DFT-PBEsol gives a nitrogen-on-oxygen substitution in Ra<sub>2</sub>FeTaO<sub>6</sub> [#225] (sublattice concentration 1/24) (remark: not the ground state) a net spin moment of the cell of 19 μB and a largest spin moment on one atom of 3.906 μB.

DFT (r2SCAN) predicts that the (010) surface plane of PtAg<sub>3</sub> [#12] (7.1 Å thick) has a density of states within about 0.2 eV of the Fermi level of 0.252 states/eV per atom.

r2SCAN+SOC gives Y<sub>2</sub>ScIrGa<sub>3</sub>Ge<sub>2</sub> [#38] a formation energy of -0.9 eV per atom.

DFT-PBEsol predicts that a neutral Se vacancy (4-fold site) in CsUCuSe3 [Cmcm] (36-atom cell, from the pure elements) has a formation energy of 3.9 eV.

DFT (r2SCAN) predicts that a lithium-on-titanium substitution (6-fold site) in Ti<sub>3</sub>C<sub>2</sub>Si MAX phase (dopant: Li, 16.7%) (remark: doubtful) has a lattice constant c of 17.78 Å.

HISS predicts that a (100) film of Pb<sub>4</sub>CdTe<sub>5</sub> (film thickness ~8 Å, {322}-oriented with respect to the parent cubic axes, Se in place of the outermost Te) has an electron affinity of 4.0 eV.

PET-OMat-S (machine-learned potential) predicts that ZrTiCuAu3 [Imm2] has a shear modulus (Hill average) of 39.53 GPa, a Young's modulus (Hill average) of 108.4 GPa, a highest zone-centre vibration of the computed cell of 233.4 cm⁻¹, an energy of mixing from Zr2CuAu3 and Ti2CuAu3 in the P4mm structure of 9.772 meV/atom, a Poisson's ratio (Hill average) of 0.371 and a longitudinal speed of sound in a polycrystal of 3.901 km/s.

DFT (r2SCAN) predicts that a neutral missing tantalum atom (site 3 of 7) in Ta<sub>13</sub>W<sub>3</sub> [#38] (32-atom simulation cell) (remark: doubtful: a label or description may not fit the structure that was computed) has a mean outward shift of the defect site's first shell of neighbours of -0.041 Å.

SevenNet-l3i5 (machine-learned potential) predicts that Sc<sub>2</sub>TiSnN [#123] has a formation energy of -1.2 eV per atom.

SCAN+rVV10 gives γ-InSe [R3m] a mean electron effective mass of 0.11 electron masses. Experimentally, InSe (R3m) has an electron mass of 0.138 m_e (gamma polytype, rhombohedral, in the basal plane, cyclotron mass measurement).

DFT (r2SCAN) gives the (11-20) surface plane of KIrSe<sub>2</sub> [#166] (5.8 Å thick) a surface energy of 0.8 J/m².

PET-OMat-S (machine-learned potential) predicts that Pt<sub>3</sub>AuPd<sub>2</sub>Cu<sub>6</sub> [#107] has a transverse speed of sound in a polycrystal of 1.856 km/s and an elastic Debye temperature of 259.1 K.